Formula & Space group & System & expt. & Method & Result \\
\hline
K2Tl3InBr6 & C2 & +1.5% biaxial strain in the (001) plane & - & DFT (r2SCAN) & lattice constant a 8.254 Å; lattice constant b 14.38 Å; lattice constant c 7.987 Å; density 4.798 g/cm³; mean distance to the nearest neighbour 3.310 Å; shortest distance from Br to its first shell of neighbours 3.295 Å \\
CoNiB$_2$ & Amm2 & P = 12 GPa & - & DFT (r2SCAN) & lattice constant a 2.936 Å; lattice constant b 2.849 Å; lattice constant c 7.143 Å; density 7.742 g/cm³; mean distance to the nearest neighbour 1.909 Å; shortest distance from Co to its first shell of neighbours 2.046 Å \\
orthorhombic SiS$_2$ & - & - & a = 5.564 Å (structure determination, on the paper's own axes), density = 2.02 g/cm³ (orthorhombic) & r2SCAN+D3(BJ) & lattice constant a 5.501 Å; lattice constant b 9.598 Å; lattice constant c 5.517 Å; density 2.103 g/cm³; mean distance to the nearest neighbour 2.131 Å; mean distance from S to its 2 nearest neighbours 2.131 Å \\
zinc-blende HgSe & F-43m & - & a = 6.08 Å (zincblende), density = 8.266 g/cm³ (tiemannite) & DFT (r2SCAN) & lattice constant a 6.184 Å; density 7.854 g/cm³; mean distance to the nearest neighbour 2.678 Å; shortest distance from Hg to its first shell of neighbours 2.678 Å; longest distance from Hg to its first shell of neighbours 2.678 Å \\
BaPtIn5 & P4/mmm & - & - & DFT (PBEsol) & lattice constant a 4.784 Å; lattice constant c 7.779 Å; density 8.454 g/cm³; mean distance to the nearest neighbour 2.981 Å \\
MgCdZn2S4 & R3m & - & - & DFT (r2SCAN) & lattice constant a 3.938 Å; lattice constant c 38.87 Å; density 3.777 g/cm³; mean distance to the nearest neighbour 2.375 Å; shortest distance from Cd to its first shell of neighbours 2.492 Å; longest distance from Cd to its first shell of neighbours 2.536 Å \\
Th$_2$NAsO & P3m1 & under biaxial strain of +0.5% in the (0001) plane & - & DFT (r2SCAN) & lattice constant a 4.079 Å; lattice constant c 6.965 Å; density 9.416 g/cm³; mean distance to the nearest neighbour 2.501 Å; shortest distance from As to its first shell of neighbours 3.037 Å; longest distance from As to its first shell of neighbours 3.596 Å \\
TiIrGe & P$\bar{6}$m2 & - & - & DFT (r2SCAN) & lattice constant a 4.254 Å; lattice constant c 2.865 Å; density 11.57 g/cm³; mean distance to the nearest neighbour 2.585 Å; shortest distance from Ti to its first shell of neighbours 2.843 Å; longest distance from Ti to its first shell of neighbours 2.865 Å \\
Hf$_3$Pt$_2$SSe$_9$ & P3m1 & [1$\bar{1}$00] axis strained uniaxially by -1% & - & r2SCAN+rVV10 & lattice constant a 3.693 Å; lattice constant c 29.66 Å; density 7.860 g/cm³; mean distance to the nearest neighbour 2.580 Å; shortest distance from Hf to its first shell of neighbours 2.542 Å; longest distance from Hf to its first shell of neighbours 2.675 Å \\
Heusler FeCo2Ge & Fm-3m & -0.8% uniaxial strain along [111] & unstrained FeCo2Ge (Fm-3m): a = 5.738 Å (298 K) & DFT (r2SCAN) & lattice constant a 5.695 Å; density 8.859 g/cm³; mean distance to the nearest neighbour 2.449 Å; shortest distance from Ge to its first shell of neighbours 2.449 Å; longest distance from Ge to its first shell of neighbours 2.472 Å; mean transverse strain 0.189 % \\
YNbSe$_4$ & C2/c & under biaxial strain of -2% in the (010) plane & - & DFT (r2SCAN) & lattice constant a 7.997 Å; lattice constant b 14.42 Å; lattice constant c 6.313 Å; density 5.649 g/cm³; mean distance to the nearest neighbour 2.558 Å; shortest distance from Nb to its first shell of neighbours 2.439 Å \\
ordered Mg$_{0.75}$Zn$_{0.25}$O & Imm2 & - & - & DFT (r2SCAN) & lattice constant a 3.475 Å; lattice constant b 8.460 Å; lattice constant c 6.009 Å; density 3.803 g/cm³; mean distance to the nearest neighbour 2.002 Å \\
CsH$_2$I & Pmmn & under biaxial strain of +1.6% in the (001) plane & - & DFT (r2SCAN) & lattice constant a 5.588 Å; lattice constant b 5.784 Å; lattice constant c 7.999 Å; density 3.364 g/cm³; mean distance to the nearest neighbour 1.979 Å; shortest distance from Cs to its first shell of neighbours 3.300 Å \\
HfSnO$_4$ & Cmmm & under biaxial strain of +0.5% in the (001) plane & - & DFT (r2SCAN) & lattice constant a 6.803 Å; lattice constant b 6.853 Å; lattice constant c 3.187 Å; density 8.073 g/cm³; mean distance to the nearest neighbour 2.075 Å; shortest distance from O to its first shell of neighbours 2.072 Å \\
CuSc$_2$O & R3m & - & - & DFT (r2SCAN) & lattice constant a 3.167 Å; lattice constant c 20.11 Å; density 4.832 g/cm³; mean distance to the nearest neighbour 2.366 Å; shortest distance from Sc to its first shell of neighbours 2.225 Å; longest distance from Sc to its first shell of neighbours 2.306 Å \\
VInSbF$_6$ & P3 & under biaxial strain of +1% in the (0001) plane & - & r2SCAN+rVV10 & lattice constant a 5.901 Å; lattice constant c 4.784 Å; density 4.622 g/cm³; mean distance to the nearest neighbour 2.080 Å; shortest distance from V to its first shell of neighbours 2.034 Å; longest distance from V to its first shell of neighbours 2.154 Å \\